{"compound": "MgSn2O3", "space_group": "P21/m", "system": "(010) surface, t_film = 8.0 Å", "method": "PBE", "IP [eV]": 4.68}
{"compound": "Na3PN2O6", "space_group": "Imm2", "system": "(010) surface, t_film = 15.7 Å", "method": "r2SCAN", "IP [eV]": 5.56}
{"compound": "In2GaAl2P5", "space_group": "R3m", "system": "(11-20) surface, t_film = 8.0 Å", "method": "r²SCAN0+D4", "IP [eV]": 6.42}
{"compound": "AlN (aluminum nitride)", "system": "(10-10) surface, t_film = 8.1 Å", "method": "BLYP", "IP [eV]": 5.26, "experiment": "AlN (P63mc): ionisation energy = 9.5 eV (air-exposed epitaxial film, unchanged after sputter and anneal, synchrotron ARUPS)"}
{"compound": "GaP (gallium phosphide)", "system": "(110) surface, t_film = 9.7 Å", "method": "PBE", "IP [eV]": 5.33, "experiment": "ionisation energy = 6.01 eV ((110) face)"}
{"compound": "cubic strontium fluoride", "space_group": "Fm-3m", "system": "(110) surface, t_film = 6.1 Å", "method": "r2SCAN", "IP [eV]": 6.61, "experiment": "SrF2 (Fm-3m): ionisation energy = 10.96 eV (printed as work function, counted from valence band top)"}
{"compound": "B2CSe", "space_group": "R3m", "system": "free-standing 2D crystal, 1 layer thick", "method": "LDA", "remark": "doubtful", "IP [eV]": 4.04}
{"compound": "SnGeSSe", "space_group": "R3m", "system": "(11-20) surface, t_film = 6.0 Å", "method": "r2SCAN", "IP [eV]": 5.08}
{"compound": "Lu2YN3", "space_group": "Immm", "system": "(010) surface, 9.6 Å film", "method": "PBE", "IP [eV]": 3.14}
{"compound": "Na2PdC2", "space_group": "P-3m1", "system": "(11-20) surface, 4.5 Å film", "method": "PBEsol", "IP [eV]": 3.17}
{"compound": "monoclinic sodium hydroxide", "system": "(010) surface, t_film = 8.4 Å", "method": "PBEsol", "IP [eV]": 4.22}
{"compound": "NiO2", "system": "neutral Ni vacancy in a sheet, under -1.5% of biaxial strain in its plane, 36-atom cell", "method": "HSE06", "IP [eV]": 8.03}
{"compound": "CdHgSSe", "space_group": "R3m", "system": "(11-20) surface, t_film = 8.5 Å", "method": "PBEsol", "IP [eV]": 5.63}
{"compound": "orthorhombic tridymite (silica)", "space_group": "C2221", "system": "(110) surface, t_film = 4.3 Å", "method": "PBE", "IP [eV]": 8.36, "experiment": "SiO2 (amorphous): ionisation energy = 9.4 eV"}
{"compound": "B2NP", "space_group": "P3m1", "system": "(11-20) surface, t_film = 4.3 Å", "method": "PBEsol", "IP [eV]": 5.39}
{"compound": "BiSbSeTe2", "system": "free-standing 2D crystal", "method": "PBEsol", "remark": "doubtful", "IP [eV]": 4.42}
{"compound": "BN (boron nitride)", "system": "free-standing 2D crystal", "method": "r2SCAN", "IP [eV]": 6.04}
{"compound": "cubic magnesium stannide", "system": "(111) surface, t_film = 15.6 Å", "method": "r2SCAN", "IP [eV]": 3.40}
{"compound": "TiTe2 (titanium ditelluride)", "space_group": "R3m", "system": "free-standing 2D crystal, 2 monolayers", "method": "rev-vdW-DF2", "remark": "doubtful", "IP [eV]": 5.54}
{"compound": "hawleyite (cadmium sulfide)", "system": "(110) surface, t_film = 10.4 Å", "method": "PBE", "IP [eV]": 5.96, "experiment": "CdS (phase not stated): ionisation energy = 6.7 eV (single crystal, (110) face, 1x1 surface)"}
{"compound": "wurtzite AlP", "space_group": "P63mc", "system": "(11-20) surface, 11.7 Å film", "method": "PBE0@PBE", "IP [eV]": 6.59}
{"compound": "α-germanium selenide", "system": "free-standing 2D crystal, 2 monolayers", "method": "rev-vdW-DF2", "IP [eV]": 4.72, "experiment": "GeSe (orthorhombic (GeS-type, Pnma)): ionisation energy = 5.47 eV (photoemission)"}
{"compound": "MoSeTe", "space_group": "Pmn21", "system": "free-standing 2D crystal, 1 layer thick", "method": "r2SCAN", "remark": "doubtful", "IP [eV]": 5.12}
{"compound": "Sb2SSeTe", "space_group": "P21/m", "system": "(010) surface, t_film = 4.1 Å", "method": "PBE", "IP [eV]": 5.13}
{"compound": "KH", "space_group": "Fm-3m", "system": "(001) surface, 11.2 Å film", "method": "PBEsol", "IP [eV]": 3.82}
{"compound": "SnPtS4", "space_group": "P2/m", "system": "sheet, 3 layers", "method": "LDA", "IP [eV]": 6.13}
{"compound": "SiGe", "space_group": "Cm", "system": "(010) surface, 6.0 Å film, hydrogen-capped", "method": "LDA", "IP [eV]": 4.59}
{"compound": "Al2CS", "space_group": "R3m", "system": "(11-20) surface, t_film = 5.2 Å", "method": "PBEsol", "IP [eV]": 4.47}
{"compound": "PtS2 (platinum disulfide)", "space_group": "P-3m1", "system": "free-standing 2D crystal, 1 layer thick", "method": "rev-vdW-DF2", "IP [eV]": 6.46}
{"compound": "MgBr2 (magnesium bromide)", "system": "free-standing 2D crystal", "method": "PBEsol", "IP [eV]": 6.71}
{"compound": "InP (indium phosphide)", "system": "(110) surface, t_film = 12.5 Å", "method": "PBE+D3(BJ)", "IP [eV]": 5.18, "experiment": "ionisation energy = 5.69 eV (zincblende, (110) face, 300 K, photoemission)"}
{"compound": "ordered WSe0.5Te1.5", "system": "free-standing 2D crystal", "method": "HSE06", "remark": "doubtful", "IP [eV]": 4.82}